DFT results

LDA gives ScIn2AlN4 [R-3m, no. 166] (+2.4% isotropic strain within the (0001) plane) a volume of 11.3 Å³ per atom.
PBEsol predicts that Y6C3Se2S [C2/m] (at 3 GPa) has a volume of 18.6 Å³ per atom.
r2SCAN+SOC gives SrLiSF [P4/nmm, no. 129] a volume of 17.5 Å³ per atom.
r2SCAN gives Zn3PdAg [C2/c, no. 15] (5 GPa) a volume of 14.1 Å³ per atom.
r2SCAN+D3(BJ)-ATM predicts that Cu [Fm-3m] (+2% uniaxial strain along [001]) has a volume of 11.3 Å³ per atom. Measurements on unstrained Cu (Fm-3m) find a volume of 11.50 Å³/atom (diffraction).
GFN1-xTB (tight binding) predicts that SnGe3 [P3m1, no. 156] (-1% uniaxial deformation along [11-20]) has a volume of 26.0 Å³ per atom.
AM05 gives LiSr2AgO4 [P4/mmm, no. 123] (-1.5% uniaxial deformation along [001]) a volume of 13.8 Å³ per atom.
PBEsol gives CsHgF [P4/nmm, no. 129] a volume of 28.1 Å³ per atom.